PET-OMAD-S (machine-learned potential) predicts that ScZnAlO4 (space group R3m) (+2% (0001) biaxial strain, out-of-plane dimension fixed) has a frequency of the lowest Γ-point optical mode (negative values denote imaginary frequencies) of 107.2 cm^-1. DFT-LDA gives an ultrathin sheet of W2ReMoO8 a vacuum work function of 5.18 eV. DFT (PBE) gives ordered Hf0.5Zr0.5O2 (space group P-4m2) (+1.5% (001) biaxial strain, out-of-plane dimension fixed) a frequency of the lowest Γ-point optical mode (negative values denote imaginary frequencies) of -28.12 cm^-1. PBE+U predicts that La2Cu2Cr3O10 (space group I4/mmm) has a cell volume per atom of 11.5 Å³/atom. GFN1-xTB (tight binding) predicts that TaSi7C8 (space group R3m) has a near-Fermi-level density of states (DOS, window half-width ≈ 0.4 eV) of 0.154 states/eV per atom. PET-OMat-S (machine-learned potential) predicts that WSeO6 (space group P4/mmm) has a bulk modulus B of 146 GPa. PBE+D3 predicts that ordered Ge0.5Si0.5S2 (space group I-4) (under uniaxial strain of +1.5% in the [001] direction) has an energy difference ΔE with respect to the unstrained lattice of 0.342 meV/atom and a uniaxial stress (+ tensile, − compressive) of 0.305 GPa. MACE-MPA-0 (machine-learned potential) gives BaPbFeBiO6 (space group F-43m) a cell volume per atom of 14.4 Å³/atom. vdW-DF-C09 predicts that ordered Ta1.5Nb0.5CrN3 (space group Pm) (spin-unpolarized) (remark: doubtful: it includes the strain energy of another functional's geometry) has an energy difference ΔE relative to the ferromagnetically initialised solution of 97.79 meV per Cr atom. As measured, unstrained Co (P63/mmc) has a volume of 11.08 Å³/atom (diffraction). DFT (PBEsol) gives hcp Co (under biaxial strain of +0.8% in the (0001) plane) a cell volume per atom of 10.5 Å³/atom. vdW-DF gives IrCo5 (space group Amm2) (at 1.5 GPa) a net spin moment of 1.36 Bohr magnetons per atom. TPSS gives ordered Sn0.5Si0.5Se2 (space group P2) (remark: doubtful: it includes the strain energy of another functional's geometry) a formation energy from the elements of -0.32 eV per atom. DFT (PBEsol) predicts that Pb3HfZr2O9 (space group Cmmm) has a formation energy from the elements of -2.56 eV per atom. DFT (PBE) predicts that CoNiF4 (space group Cmmm) (remark: doubtful: the run may have ended in a false, metastable or unconverged electronic or spin state; without LO-TO splitting) has a highest Γ-point phonon frequency of 451 cm^-1. SevenNet-0 (machine-learned potential) predicts that A15 Nb3Au has a formation energy from the elements of -0.09 eV per atom. HSE06@PBE gives HfZrGeSiO8 (space group I-4) (+1.5% uniaxial strain along [100]) a computed min. direct gap of 6.199 eV.